{"formula": "Br6K3La", "sg": "C2/m", "xc": "r2SCAN meta-GGA", "average high-frequency dielectric constant": 2.615, "directionally averaged long-wavelength refractive index": 1.617}
{"formula": "Al2CuGa", "sg": "Cmcm", "xc": "HSE06 hybrid DFT", "enthalpy of formation [eV per atom]": -0.04}
{"formula": "Bi2CsRbSr2", "sg": "P4mm", "xc": "LC-ωPBE", "calculated energy band gap [eV]": 5.16}
{"formula": "Pt3Sb", "sg": "P6_3/mmc", "case": "on the lattice of Rh3Sb", "xc": "HSE06 hybrid DFT", "electronic density of states near the Fermi level (within about 0.2 eV) [states/eV per atom]": 0.475}
{"formula": "ScGaAl2N4", "sg": "Cmmm", "case": "+1.5% uniaxial strain along [100], other dimensions held", "xc": "DFT (PBEsol)", "remark": "without LO-TO splitting", "highest optical phonon frequency at Γ [cm-1]": 721}
{"formula": "AgAl2CuS4", "sg": "I-42m", "xc": "HISS", "lowest q = 0 optical phonon frequency ν_opt (minus sign if imaginary) [cm-1]": 77.32}
{"formula": "RbS2Y", "sg": "R-3m", "case": "at 0.5 GPa", "xc": "DFT (PBEsol)", "volume [Å3/atom]": 26.1, "expt.": "RbS2Y (R-3m) at ambient pressure: volume = 26.95 Å³/atom (302 K, diffraction)"}
{"formula": "CoSn2", "sg": "Fm-3m", "xc": "DFT (PBEsol)", "volume [Å3/atom]": 19.1, "expt.": "CoSn2 (I4/mcm): volume = 18.42 Å³/atom (diffraction)"}
{"formula": "AgCoZr4", "sg": "P4/mmm", "xc": "EAM (force field)", "C44 [GPa]": 63.30, "Poisson's ratio (Hill)": 0.368, "aggregate compressional wave velocity VP [km/s]": 4.486, "transverse elastic wave velocity in the polycrystal [km/s]": 2.049, "θD from elastic constants [K]": 253.8}
{"formula": "CrLi8", "sg": "I4/mmm", "xc": "MACE-MPA-0 (machine-learned potential)", "remark": "doubtful: it relaxed to a cell whose proportions differ from the given one's by over 8%", "C11 [GPa]": 42.54, "C12 [GPa]": -2.56, "C13 [GPa]": 13.35, "C33 [GPa]": 22.74, "C44 [GPa]": 11.84}
{"formula": "Mg3BN3", "sg": "P4/mmm", "case": "at 5 GPa", "xc": "r2SCAN meta-GGA", "dilatation ΔV/V [%]": -3.595}
{"formula": "Hf2N2S", "sg": "P-3m1", "case": "+0.75% uniaxial strain along [0001]", "xc": "vdW-DF-cx", "calculated direct gap Eg,dir [eV]": 1.969}
{"formula": "HfNRu", "sg": "P4/nmm", "xc": "WC", "electronic density of states near the Fermi level (within about 0.2 eV) [states/eV per atom]": 0.690}
{"formula": "cubic SiV3", "case": "-3% uniaxial strain along [110], other dimensions held", "xc": "HSE06 hybrid DFT", "remark": "without LO-TO splitting", "highest optical phonon frequency at Γ [cm-1]": 392}
{"formula": "BaPtSO6", "sg": "P312", "xc": "PET-OMat-S (machine-learned potential)", "lowest q = 0 optical phonon frequency ν_opt (minus sign if imaginary) [cm-1]": 85.21}
{"formula": "AlAsPSb", "sg": "Cc", "case": "on the lattice of TlAlPAs", "xc": "HSE06 hybrid DFT", "calculated energy band gap [eV]": 0.00}
{"formula": "Ga2HfPt4Y", "sg": "P-6m2", "xc": "DFT (PBEsol)", "bulk elastic modulus [GPa]": 166}
{"formula": "Mn5Sc", "sg": "F-43m", "xc": "PET-OMat-S (machine-learned potential)", "remark": "not the ground state", "bulk elastic modulus [GPa]": 134}
{"formula": "TiV2SiC4", "sg": "Pmm2", "xc": "PET-MAD-S 1.6 (machine-learned potential)", "polycrystalline shear modulus in the Voigt-Reuss-Hill approximation [GPa]": 80.43, "E_VRH [GPa]": 213.5, "frequency of the highest optical mode at Γ in the computed cell [cm-1]": 745.2, "enthalpy of mixing ΔH_mix from the Pmm2 end members TiSi3C4 and TiV3C4 [meV/atom]": 65.27, "Poisson's ratio (Hill)": 0.327, "aggregate compressional wave velocity VP [km/s]": 8.801}
{"formula": "MgO6V2", "sg": "C2/m", "case": "-2.4% biaxial strain in the (010) plane, other dimensions held", "xc": "DFT (PBEsol)", "energy relative to the unstrained structure [meV/atom]": 4.969, "⟨σ∥⟩ (tension positive) [GPa]": -2.520}
{"formula": "AlIn2N4Sc", "sg": "Cmmm", "case": "-1% uniaxial strain along [001]", "xc": "PET-MAD-S 1.6 (machine-learned potential)", "volume [Å3/atom]": 11.1}
{"formula": "IrRh", "sg": "P-3m1", "xc": "vdW-DF3-opt1", "volume [Å3/atom]": 14.0}
{"formula": "Al2NP", "sg": "Pmn2_1", "case": "+1% biaxial strain in the (001) plane", "xc": "r2SCAN meta-GGA", "maximum first-shell N–neighbour separation r_max [Å]": 2.035, "εzz (z normal to the (001) plane) [%]": -0.555}
{"formula": "GaAlBP3", "sg": "C2221", "xc": "optB88-vdW", "remark": "doubtful: it includes the strain energy of another functional's geometry", "enthalpy of formation [eV per atom]": -0.42}
{"formula": "CdO6Sn2Sr", "sg": "R3", "xc": "HSE06 hybrid DFT", "calculated direct gap Eg,dir [eV]": 2.959}
{"formula": "As3GaIn5P3", "sg": "P3m1", "xc": "r2SCAN meta-GGA", "hole effective mass mh* harmonically averaged over directions [m₀]": 0.101}
{"formula": "L12 Pt3Ti", "sg": "Pm-3m", "xc": "HSE06 hybrid DFT", "lowest q = 0 optical phonon frequency ν_opt (minus sign if imaginary) [cm-1]": 101.8}
{"formula": "Au3KNa2P2", "sg": "R-3m", "case": "+4.5% shear strain between [1-100] and [0001]", "xc": "DSH", "calculated energy band gap [eV]": 1.20}
{"formula": "AgCd2Fe", "sg": "P4/mmm", "xc": "HSE06 hybrid DFT", "remark": "doubtful: the cells may differ in a second way, such as a distortion that only some of them made, so their differences needn't come from the stated change", "lowest q = 0 optical phonon frequency ν_opt (minus sign if imaginary) [cm-1]": 69.70}
{"formula": "Mg3Hf2ZrPd6", "sg": "Immm", "xc": "r2SCAN meta-GGA", "lowest q = 0 optical phonon frequency ν_opt (minus sign if imaginary) [cm-1]": 52.27}
{"formula": "RbZn4P2As", "sg": "P4/mmm", "xc": "r2SCAN meta-GGA", "hole effective mass mh* harmonically averaged over directions [m₀]": 0.325}
{"formula": "MoSiC2", "sg": "Pmn21", "xc": "r2SCAN meta-GGA", "electronic density of states near the Fermi level (within about 0.2 eV) [states/eV per atom]": 0.604}